Simulation summary

r2SCAN+U gives monoclinic CrCsO8S2 (C2/m, No. 12) (remark: without LO-TO splitting) a top zone-centre optical mode of 1276 cm⁻¹. r2SCAN0 gives orthorhombic Ca3CdO4 (Cmmm, No. 65) (remark: without LO-TO splitting) a top zone-centre optical mode of 501 cm⁻¹. r²SCAN gives Sc3O4Cl (Cmcm) (remark: without LO-TO splitting) a top zone-centre optical mode of 660 cm⁻¹. r²SCAN predicts that cubic Bi4Cu3La3 (I-43d, No. 220) (remark: without LO-TO splitting) has a top zone-centre optical mode of 157 cm⁻¹. r²SCAN gives pyrochlore Hf2La2O7 (remark: without LO-TO splitting) a top zone-centre optical mode of 756 cm⁻¹. In experiments on it, the highest zone-centre phonon is 755 cm⁻¹ (pyrochlore, powder, highest Raman-active mode, F2g, Raman spectroscopy). r2SCANh predicts that monoclinic O5Ta2 (C2, No. 5) (remark: without LO-TO splitting) has a top zone-centre optical mode of 792 cm⁻¹. HSE06 gives monoclinic AgGaO8S2 (C2/m, No. 12) (remark: without LO-TO splitting) a top zone-centre optical mode of 1302 cm⁻¹. r2SCANh gives alpha-AlLiO2 (R-3m, No. 166) (remark: without LO-TO splitting) a top zone-centre optical mode of 740 cm⁻¹. r2SCAN+rVV10 predicts that Ca4Bi2O (I4/mmm) (remark: without LO-TO splitting) has a top zone-centre optical mode of 328 cm⁻¹. r²SCAN gives rhombohedral BiLi3S3 (R-3, No. 148) (remark: without LO-TO splitting) a top zone-centre optical mode of 388 cm⁻¹. r2SCAN0 gives orthorhombic Ba2GeO4 (Pnma, No. 62) (remark: without LO-TO splitting) a top zone-centre optical mode of 806 cm⁻¹. r2SCANh predicts that orthorhombic AlNOZn (Pca2_1, No. 29) (remark: without LO-TO splitting) has a top zone-centre optical mode of 772 cm⁻¹. r2SCAN+U gives ZnNiSi2O6 (C2/c) (remark: without LO-TO splitting) a top zone-centre optical mode of 1066 cm⁻¹. r2SCAN0 gives triclinic B4O11Sc2Sr2 (P-1, No. 2) (remark: without LO-TO splitting) a top zone-centre optical mode of 1409 cm⁻¹. r²SCAN predicts that triclinic Cr2N7Sr5 (P-1, No. 2) (remark: without LO-TO splitting) has a top zone-centre optical mode of 877 cm⁻¹. r2SCANh gives Sr3Al2As4 (C2/c) (remark: without LO-TO splitting) a top zone-centre optical mode of 351 cm⁻¹. r2SCANh predicts that tetragonal ordered MgTe0.25Se0.5S0.25 (P-4m2, No. 115) (remark: without LO-TO splitting) has a top zone-centre optical mode of 345 cm⁻¹. r2SCANh predicts that monoclinic MoO4Rb2 (C2/m, No. 12) (remark: without LO-TO splitting) has a top zone-centre optical mode of 925 cm⁻¹. r2SCAN+rVV10 predicts that orthorhombic CaF4Mg (Cmc2_1, No. 36) (remark: without LO-TO splitting) has a top zone-centre optical mode of 609 cm⁻¹. r2SCAN+U predicts that triclinic Fe9O10 (P-1, No. 2) (remark: without LO-TO splitting) has a top zone-centre optical mode of 547 cm⁻¹. r²SCAN gives monoclinic MnO6Si2Zn (C2/c, No. 15) (remark: without LO-TO splitting) a top zone-centre optical mode of 1046 cm⁻¹. r2SCAN+U predicts that langasite-type Fe3O14SbSi2Sr3 (remark: without LO-TO splitting) has a top zone-centre optical mode of 987 cm⁻¹. r2SCAN+U gives cubic Cr4FeMgO8 (F-43m, No. 216) (remark: without LO-TO splitting) a top zone-centre optical mode of 683 cm⁻¹. r2SCANh gives pseudocubic P4Si3 (P-43m, No. 215) (remark: without LO-TO splitting) a top zone-centre optical mode of 525 cm⁻¹. In experiments on P4Si3 (P-43m), the highest zone-centre phonon is 494 cm⁻¹ (nanostructure, infrared absorption).